We ran PET-OMat-S (machine-learned potential) on Ni3FeB2 [Fmm2, No. 42] (remark: not the ground state) and found that its average volume per atom is 8.8 Å³ per atom.
When Ag3PS4 [Pmn2_1, No. 31] is calculated with DFT-r2SCAN, the average volume per atom is 21.5 Å³ per atom. In the lab, it shows a volume of 21.32 Å³/atom (diffraction).
When Tl2BaAs2 [R-3m, No. 166] is calculated with PET-OMat-S (machine-learned potential), the average volume per atom is 33.4 Å³ per atom.
We ran r²SCAN+rVV10 on D022 Pt3Ta [I4/mmm, No. 139] and found that its average volume per atom is 15.4 Å³ per atom. In experiments on Pt3Ta (Pmmn), the volume is 15.39 Å³/atom (diffraction).
We ran BEEF-vdW on Pt3TeS5 [Cm, No. 8] (uniaxial [010] strain of -1.5%) (remark: doubtful: it relaxed to a cell whose proportions differ from the given one's by over 8%) and found that its average volume per atom is 22.5 Å³ per atom.
When SnAu3NiAg [R3m, No. 160] is calculated with DFT-HSE06, the average volume per atom is 18.2 Å³ per atom.
We ran DFT-PBEsol on ZrSi4C2Ge3 [Imm2, No. 44] and found that its average volume per atom is 16.7 Å³ per atom.
We ran PET-MAD-S 1.6 (machine-learned potential) on L12 Rh3V (uniaxial [001] strain of +1.2%) and found that its average volume per atom is 13.5 Å³ per atom. In the lab, unstrained Rh3V (Pm-3m) shows a volume of 13.66 Å³/atom (diffraction).
When ordered In0.5Al0.5P0.5As0.5 [R3m, No. 160] is calculated with DFT (LDA), the average volume per atom is 23.4 Å³ per atom.
We ran DFT-r2SCAN on CuRh [P4mm, No. 99] and found that its average volume per atom is 12.7 Å³ per atom.
When Cu2SiTe2S [Cm, No. 8] is calculated with DFT-PBEsol, the average volume per atom is 22.3 Å³ per atom.
When Zn3S2Se [R3m] is calculated with SevenNet-l3i5+D3(BJ) (machine-learned potential), the average volume per atom is 20.6 Å³ per atom.